First-principles data

Q: What does r²SCAN+rVV10 give for ZnMgSe2 (space group P-4m2, no. 115)?
A: The energy of formation is -1.1 eV per atom.

Q: What does r2SCAN give for a (10-10) slab of Ti2GeN (space group P63/mmc, no. 194)?
A: The work function is 3.6 eV.

Task: estimate the r2SCAN result for NiPr (space group Cmcm, no. 63).
Answer: ratio of the second-greatest to the greatest of the three principal plasma energies 0.89, share of sunlight that a flat surface absorbs 40 %, transmittance of daylight through a film 10 nm thick 18.3 %, plasmonic quality −ε1/ε2 at 555 nm 0.12, reflectance at 555 nm 59 % and contrast of the reflectance between polarisations at 555 nm 2 points

Task: estimate the r²SCAN with independent particles and HSE06's gap, at 589 nm result for wurtzite ZnO (space group P63mc).
Answer: birefringence at 589 nm, if that lies below the direct gap 0.003 and refractive index at 589 nm, if that lies below the direct gap 2.06

Q: What does HSE06 give for ordoñezite (ZnSb2O6)?
A: The volume is 11 Å³ per atom.
When it is measured, the volume is 11.19 Å³/atom (diffraction).

Task: estimate the HSE06, without spin-orbit coupling result for Zn6K2O7 (space group Pnnm, no. 58).
Answer: calculated band gap in the photodiode 2.54 eV

Task: estimate the PBEsol result for a (112) slab of LaB2C2 (space group P4/mbm, no. 127).
Answer: surface energy 1.8 J/m²

Task: estimate the r2SCAN result for the (111) surface of YZr2Sn (space group Fm-3m) (remark: perhaps lowered by a distortion).
Answer: surface energy 1.0 J/m²